According to DFT (r2SCAN), LaOsSi2 (P21/m) has a shear modulus G of 66.7 GPa and an elastic modulus (E) of 171 GPa. At the DFT (r2SCAN) level, PaPd2Sn (Fm-3m, cubic) shows a shear modulus G of 28 GPa and an elastic modulus (E) of 80 GPa. At the r2SCAN+U level, Na2MgMnO4 (P2/c, monoclinic) shows a shear modulus G of 88 GPa and an elastic modulus (E) of 212 GPa. At the DFT (r2SCAN) level, Ni3B (trinickel boride) (Pnma, orthorhombic) shows a shear modulus G of 90 GPa and an elastic modulus (E) of 241 GPa. At the DFT (r2SCAN) level, TaWB2 (Amm2) shows a shear modulus G of 216 GPa and an elastic modulus (E) of 532 GPa. According to r2SCAN+rVV10, YPt2In (Fm-3m, cubic) has a shear modulus G of 24.8 GPa and an elastic modulus (E) of 70.3 GPa. At the DFT (r2SCAN) level, tetragonal Mo5Si3 (I4/mcm) shows a shear modulus G of 132 GPa and an elastic modulus (E) of 337 GPa. Experiment gives it a shear modulus of 126 GPa (single crystal, average of single-crystal elastic constants) and a Young's modulus of 323 GPa (single crystal, average of single-crystal elastic constants). At the DFT (r2SCAN) level, BaLa2Fe2O7 (I4/mmm) shows a shear modulus G of 77 GPa and an elastic modulus (E) of 199 GPa.